Calculated properties

DFT (LDA) run on FeNi2 [Pmmm, No. 47], (110) slab, film thickness 8.1 Å finished: magnetic moment per atom = 1.3 μ_B/atom
MACE-MPA-0+D3(BJ) (machine-learned potential) run on Pb4Zr2TiSnO12 [I4mm, No. 107] (remark: doubtful: the cell and its end members may not have kept one structure) finished: Pb2ZrTiO6–Pb2ZrSnO6 mixing energy (P4mm endmembers as reference) = 2.693 meV atom⁻¹
DFT (PBEsol) run on rock-salt YSb [Fm-3m], (001) surface, 15.3 Å film finished: electron work function = 4.1 eV
rev-vdW-DF2 run on TiMoTe4 [P-6m2], neutral Mo-on-Ti antisite, under +1.5% of biaxial strain in the (0001) plane, 24-atom cell finished: mean outward relaxation of the nearest neighbours around the defect = -0.018 Å, maximum atomic displacement in the host lattice = 0.019 Å
DFT (PBEsol) run on α-quartz GeO2, gallium dopant on a germanium site, Ga doping level: 16.7% (remark: doubtful: this method may have relaxed the cell to another structure than the given one) finished: maximum atom-resolved spin moment = 0.195 Bohr magnetons
DFT (r2SCAN) run on In3GaBr3 [Pm-3m, No. 221], aluminum dopant on a gallium site, 1/4 substitution finished: near-Fermi-level density of states (DOS, window half-width ≈ 0.4 eV) = 0.262 states/eV per atom
DFT (PBE) run on LiAg3 [P63/mmc], (10-10) surface, 9.8 Å film finished: electron work function = 4.2 eV
DFT (LDA) run on Ca3S2Se [P-6m2, No. 187], (11-20) slab, film thickness 4.0 Å finished: ionization potential (IP) = 5.5 eV
DFT (PBEsol) run on fluorite-type LaH2, neutral hydrogen monovacancy, 48 atoms per supercell finished: near-Fermi-level density of states (DOS, window half-width ≈ 0.4 eV) = 0.347 states/eV per atom
DFT (PBE) run on rock-salt TaC [Fm-3m] (remark: doubtful: it includes the strain energy of another functional's geometry) finished: ΔHf = -0.6 eV atom⁻¹ [measured: formation enthalpy = -34 kcal/mol (cubic face-centered)]
PET-OMat-S (machine-learned potential) run on Bi2Pd [I4/mmm], (100) surface, 5.0 Å film finished: surface energy σ = 0.5 J m-2
DFT (PBE) run on MnAlGe, (001)-oriented slab, thickness ≈ 12 Å, Ga substituted for the outermost Al finished: calculated band gap = 0.0 eV
DFT (r2SCAN) run on RuCo3GeSi3 [R3, No. 146], palladium dopant on a ruthenium site, 1/4 substitution (remark: doubtful) finished: near-Fermi-level density of states (DOS, window half-width ≈ 0.4 eV) = 0.399 states/eV per atom, spin polarization P close to the Fermi level = -30.06 %
r2SCAN+D3(BJ) run on NbW2S4Se2 [Cm, No. 8], bromine dopant on a sulfur site (site 3 of 4), 1/12 substitution finished: lattice constant a = 12.64 Å, lattice parameter b = 3.277 Å, unit-cell parameter c = 9.857 Å, ⟨d⟩ from the doped site to its 3 NNs = 2.585 Å, change in average atomic volume = 1.572 %
DFT (PBE) run on Ti3AlC [Pm-3m], Hf substituting for Ti, 1 in 24 (remark: doubtful: it includes the strain energy of another functional's geometry) finished: substitution energy = 0.4 eV
DFT (PBEsol) run on AgAu3Hg4Te4I4 [Pm] finished: directionally averaged hole effective mass (harmonic mean) = 0.248 mₑ
PBE0 run on ordered K0.5Rb0.5Au [Fm-3m, No. 225] (remark: doubtful: the run may have ended in a false, metastable or unconverged electronic or spin state) finished: calculated largest spacing between adjacent energy levels near the Fermi level = 0.962 eV, calculated energy gap between occupied and unoccupied states = 0.962 eV
DFT (PBE) run on ordered Ba0.5Sr1.5ZrSnO6 [I4mm, No. 107] (remark: doubtful: it includes the strain energy of another functional's geometry) finished: ΔHf = -2.7 eV atom⁻¹
DFT (PBE) run on LuBi2O4Cl [P4/mmm], S substituting for Cl, 1 in 4 (remark: doubtful) finished: net spin magnetic moment per cell = 0.853 Bohr magnetons, maximum atom-resolved spin moment = 0.267 Bohr magnetons
SevenNet-0 (machine-learned potential) run on ordered Na0.5Li0.5Ba0.75Sr0.25H3 [P-4m2, No. 115], neutral lithium antisite on the sodium site, supercell size: 40 atoms, reference: pure elements finished: defect formation enthalpy ΔHf = -0.9 eV
DFT (PBE) run on WMoN2 [Cm] finished: volume per atom = 10 Å³ per atom
SevenNet-0 (machine-learned potential) run on NbWSi4 [Cmmm, No. 65], (010) slab, film thickness 8.0 Å finished: surface energy σ = 1.3 J m-2
DFT (r2SCAN) run on Ti3CrN4 [P4/mmm] finished: lattice constant a = 2.988 Å, unit-cell parameter c = 8.430 Å, mass density = 5.553 g/cc, nearest-neighbor distance averaged over all atoms = 2.090 Å, average distance d_avg from Ti to the 6 nearest atoms = 2.114 Å
PET-OMat-S (machine-learned potential) run on WTiO4 [Imm2, No. 44], (100) slab, film thickness 6.0 Å finished: surface energy σ = 0.4 J m-2
DFT (r2SCAN) run on NiPt3Si4 [I4mm], neutral Pt vacancy (6-fold site), 32-atom cell, from the pure elements (remark: doubtful: it includes the strain energy of another functional's geometry) finished: defect formation enthalpy ΔHf = 2.4 eV
PET-OMat-S (machine-learned potential) run on CaSb2 [P21/m], (010) surface, 10.7 Å film finished: surface energy σ = 0.5 J m-2
DFT (PBEsol) run on ordered Sn0.5Si1.5GeC [Pmm2, No. 25], phosphorus dopant on a carbon site (next to 4 Si), 1/8 substitution finished: lattice constant a = 3.225 Å, lattice parameter b = 3.833 Å, ⟨d⟩ from the doped site to its 4 NNs = 2.297 Å, change in average atomic volume = 4.118 %
DFT (r2SCAN) run on TiAl2 [Cmmm, No. 65], (010) slab, film thickness 12.1 Å (remark: doubtful: it includes the strain energy of another functional's geometry) finished: surface energy σ = 1.7 J m-2
DFT (PBEsol) run on O3-NaRhO2, neutral oxygen monovacancy, 28 atoms per supercell finished: calculated largest spacing between adjacent energy levels near the Fermi level = 1.037 eV, calculated energy gap between occupied and unoccupied states = 1.037 eV [measured: undoped NaRhO2 (R-3m): band gap = 1.8 eV (298 K, UV-vis diffuse reflectance)]
DFT (r2SCAN) run on Ag4BC3 [P-6m2, No. 187] finished: volume per atom = 14 Å³ per atom
DFT (PBEsol) run on InGa2As3 [P3m1], neutral Ga-on-As antisite (site 3 of 6), 36-atom cell (remark: doubtful: the moment doesn't fit the electron count, so bands are partly filled on this k-mesh) finished: net spin magnetic moment per cell = 0.895 Bohr magnetons, maximum atom-resolved spin moment = 0.104 Bohr magnetons
DFT (PBEsol) run on AlN [F-43m], C substituting for N, 1 in 27 finished: lattice constant a = 4.388 Å, ⟨d⟩ from the doped site to its 4 NNs = 1.949 Å, change in average atomic volume = 0.691 %